Computed values

According to hybrid DFT (HSE06), a neutral Ta-site vacancy (V_Ta) (site 1 of 3) in Ta6Nb2CN3 (space group #10) (24-atom supercell) has a mean density of states in a window of roughly ±0.4 eV centred on EF of 0.321 states/eV per atom.

According to DFT (r2SCAN), the (11-20) SnSi8C surface (space group #160) (film thickness 3.8 Å) has an IP of 5.21 eV.

According to DFT (r2SCAN), Ta substituting for Hf (13-fold site) in Hf3Pd4Ge2Si2 (space group C2/m) (1 in 9) has a cell parameter a of 7.878 angstrom, a lattice parameter b of 13.19 angstrom, a c-axis length of 3.961 angstrom, a mean dopant-site bond length (CN = 13) of 2.929 angstrom and a per-atom volume change ΔV/V0 of -0.575 %.

At the DFT (r2SCAN) level, the (101) ordered SrMg0.8Zn0.2 surface (space group #123) (film thickness 4.0 Å) shows a work function Φ of 2.87 eV.

According to LAK, M-type LuTaO4 (space group C2/c) has a theoretical largest energy gap near the Fermi level of 4.796 eV and a theoretical energy of the lowest unoccupied state relative to the highest occupied state of 4.796 eV.

According to hybrid DFT (HSE06), the (100) intermetallic TaIr surface (space group #141) (film thickness 9.7 Å) (remark: doubtful: it includes the strain energy of another functional's geometry) has a surface formation energy of 3.31 J m⁻².

At the DFT-PBEsol level, the (100) intermetallic PtPd3 surface (space group #139) (film thickness 7.8 Å) shows a mean density of states in a window of roughly ±0.2 eV centred on EF of 1.919 states/eV per atom.

At the DFT (LDA) level, a neutral Pt-site vacancy (V_Pt) (next to 4 Se and 2 Te) in a sheet of ordered PtSe1.5Te0.5 (24-atom supercell) (remark: doubtful) shows a work function Φ of 5.36 eV.

According to PET-MAD-S 1.6+D3(BJ) (machine-learned potential), tin lead cadmium sulfide (SnPb2Cd2S5) (space group #8) has a maximum phonon frequency at Γ (simulation cell) of 257.2 cm^-1.

At the DFT-PBEsol level, Rh replacing Co (Rh_Co) in intermetallic Fe2CoPt2Ni3 (space group #99) (1 out of 4) shows a cell parameter a of 3.696 angstrom, a c-axis length of 7.081 angstrom, a mean dopant-site bond length (CN = 12) of 2.614 angstrom and a per-atom volume change ΔV/V0 of 0.918 %.

According to DFT (r2SCAN), Pt replacing Rh (Pt_Rh) in CuRhSiS4 (space group #74) (1 out of 4) has a cell parameter a of 6.850 angstrom, a lattice parameter b of 7.013 angstrom, a c-axis length of 9.681 angstrom, a mean dopant-site bond length (CN = 6) of 2.399 angstrom and a per-atom volume change ΔV/V0 of 0.722 %.

At the TPSS level, Ru replacing Rh (Ru_Rh) in A15 Cr3Rh (1 out of 8) shows a mean density of states in a window of roughly ±0.4 eV centred on EF of 1.427 states/eV per atom.

At the DFT (r2SCAN) level, Y replacing Ce (Y_Ce) in intermetallic CeMnNi4 (space group #216) (1 out of 4) shows a mean density of states in a window of roughly ±0.4 eV centred on EF of 0.803 states/eV per atom, a DOS spin polarization near EF of -48.48 %, a net magnetic moment of the simulation cell (spin only) of 20.44 μB and a max. atomic spin moment ms of 4.068 μB.

At the hybrid DFT (HSE06) level, a (10-10) slab of rhodium nickel phosphide (RhNiP) (space group #189) (film thickness 5.1 Å) (remark: doubtful: it includes the strain energy of another functional's geometry) shows a surface formation energy of 1.73 J m⁻².

At the r2SCAN-L level, cobalt copper oxide (Co3CuO) (space group #221) shows a total magnetic moment per atom of 0.80 μB/atom.

According to OFR2, intermetallic BaZn2 (space group #74) has a theoretical energy gap of 0.00 eV.

According to hybrid DFT (HSE06), Bi replacing Ti (Bi_Ti) in ilmenite magnesium metatitanate (1 out of 8) has a theoretical largest energy gap near the Fermi level of 2.014 eV, a theoretical energy of the lowest unoccupied state relative to the highest occupied state of 1.191 eV, a net magnetic moment of the simulation cell (spin only) of 1 μB and a max. atomic spin moment ms of 0.173 μB. Experiment gives undoped MgTiO3 (geikielite, R-3) a band gap of 3.7 eV.

According to N12, F replacing O (F_O) (site 1 of 2) in rubidium rhodium oxide (Rb4RhO5) (space group #79) (1 out of 15) has a net magnetic moment of the simulation cell (spin only) of 7.999 μB and a max. atomic spin moment ms of 1.242 μB.

At the DFT-PBEsol level, a neutral K interstitial in KMnSbCl6 (space group P312) (27-atom cell, from the pure elements) shows an E_form of -0.68 eV.

At the DFT (r2SCAN) level, ScAg4 (space group I4/m) shows an average volume per atom of 17.7 Å³/atom. Experimentally, it has a volume of 17.58 Å³/atom (diffraction).

According to vdW-DF, a (11-20) slab of hafnium indium carbide (Hf2InC) (space group #160) (film thickness 4.9 Å) (remark: doubtful: it includes the strain energy of another functional's geometry) has a surface formation energy of 2.05 J m⁻².

According to DFT (r2SCAN), intermetallic Ti2Au2AlIn (space group #38) has a Debye temperature from elastic wave velocities of 295.8 K.

According to SCAN+rVV10, a neutral Ru-on-La antisite (3-fold site) in CaLa2Ru (space group C2/m) (24-atom cell, from the pure elements) (remark: doubtful: it includes the strain energy of another functional's geometry) has an E_form of 2.40 eV.

At the hybrid DFT (HSE06) level, the (10-11) intermetallic Ag4In surface (space group #166) (film thickness 10.3 Å) shows a work function Φ of 3.94 eV.